Calculated properties

crystal & symmetry & functional & remark & result & measured \\
\hline
MgNiTi$_2$O$_6$ & R3, #146 & r²SCAN+U & - & max. atomic moment 1.69 Bohr magnetons; magnetization 0.00 T; min(E$_{non}$-FM) − E$_{FM}$ -1 meV per magnetic atom & - \\
V$_3$SbS$_6$ & Cm, #8 & r2SCAN meta-GGA & - & max. atomic moment 1.16 Bohr magnetons; magnetization 0.00 T; min(E$_{non}$-FM) − E$_{FM}$ -64 meV per magnetic atom & - \\
YbAg$_4$ & I4/m, #87 & r2SCAN meta-GGA & the magnetic order is undecided & max. atomic moment 0.25 Bohr magnetons; magnetization 0.00 T; absolute value of the spin polarization at E$_F$ 0.0 %; min(E$_{non}$-FM) − E$_{FM}$ -1.7 meV per magnetic atom & - \\
LiSc$_2$Pb & I4/mmm, #139 & r2SCAN meta-GGA & - & max. atomic moment 0.61 Bohr magnetons; magnetization 0.00 T; absolute value of the spin polarization at E$_F$ 0.0 %; min(E$_{non}$-FM) − E$_{FM}$ -23.3 meV per magnetic atom & - \\
LiCeCo$_2$P$_2$ & P-3m1, #164 & r2SCAN meta-GGA & the magnetic order is undecided & max. atomic moment 0.53 Bohr magnetons; magnetization 0.00 T; absolute value of the spin polarization at E$_F$ 0.0 %; min(E$_{non}$-FM) − E$_{FM}$ -3 meV per magnetic atom & - \\
Mn$_2$RuPt & P4/mmm, #123 & DFT (PBE) & - & max. atomic moment 2.94 Bohr magnetons; magnetization 0.00 T; absolute value of the spin polarization at E$_F$ 0.0 %; min(E$_{non}$-FM) − E$_{FM}$ -295 meV per magnetic atom & - \\
LuFe$_2$B$_6$ & Immm, #71 & r2SCAN meta-GGA & - & max. atomic moment 1.41 Bohr magnetons; magnetization 0.00 T; absolute value of the spin polarization at E$_F$ 0.0 %; min(E$_{non}$-FM) − E$_{FM}$ -30 meV per magnetic atom & - \\
NbRuB & P-62m & r2SCAN meta-GGA & the magnetic order is undecided & max. atomic moment 0.09 Bohr magnetons; magnetization 0.04 T; absolute value of the spin polarization at E$_F$ 10 %; min(E$_{non}$-FM) − E$_{FM}$ 1.7 meV per magnetic atom & - \\
infinite-layer SrFeO$_2$ & - & r²SCAN+rVV10 & - & max. atomic moment 3.29 Bohr magnetons; magnetization 0.00 T; min(E$_{non}$-FM) − E$_{FM}$ -134.6 meV per magnetic atom & ordered moment 3.6 μB (for Fe, at 10 K, by neutron diffraction, on a powder) \\
CsMnI$_3$ & P6$_3$/mmc, #194 & r²SCAN+U & - & max. atomic moment 4.62 Bohr magnetons; magnetization 0.00 T; min(E$_{non}$-FM) − E$_{FM}$ -18 meV per magnetic atom & ordered moment 3.7 μB (powder, for Mn, neutron diffraction) \\
CuAsSe$_3$ & P-31m, #162 & r2SCAN meta-GGA & - & max. atomic moment 0.24 Bohr magnetons; magnetization 0.00 T; absolute value of the spin polarization at E$_F$ 0.0 %; min(E$_{non}$-FM) − E$_{FM}$ -4.4 meV per magnetic atom & - \\
CsCoRuAs$_2$ & I-4m2, #119 & r2SCAN meta-GGA & - & max. atomic moment 0.81 Bohr magnetons; magnetization 0.00 T; absolute value of the spin polarization at E$_F$ 0.0 %; min(E$_{non}$-FM) − E$_{FM}$ -17 meV per magnetic atom & - \\
spinel HgCr$_2$O$_4$ & - & HSE06 hybrid DFT & - & max. atomic moment 2.50 Bohr magnetons; magnetization 0.86 T; min(E$_{non}$-FM) − E$_{FM}$ 0.0 meV per magnetic atom & ordered moment 1.74 μB (for Cr, assuming a single magnetic phase, at a low temperature, by neutron diffraction, on a polycrystal) \\
YTe & Pm-3m, #221 & DFT (PBEsol) & - & max. atomic moment 0.22 Bohr magnetons; magnetization 0.09 T; absolute value of the spin polarization at E$_F$ 12 %; min(E$_{non}$-FM) − E$_{FM}$ 7 meV per magnetic atom & - \\
ZnHfZrN3 & R3m & r2SCAN meta-GGA & the magnetic order is undecided & max. atomic moment 0.28 Bohr magnetons; magnetization 0.14 T; absolute value of the spin polarization at E$_F$ 60 %; min(E$_{non}$-FM) − E$_{FM}$ 3 meV per magnetic atom & - \\
AuZrN$_2$ & P6$_3$/mmc, #194 & r2SCAN meta-GGA & the magnetic order is undecided & max. atomic moment 0.05 Bohr magnetons; magnetization 0.03 T; absolute value of the spin polarization at E$_F$ 2 %; min(E$_{non}$-FM) − E$_{FM}$ 0.0 meV per magnetic atom & - \\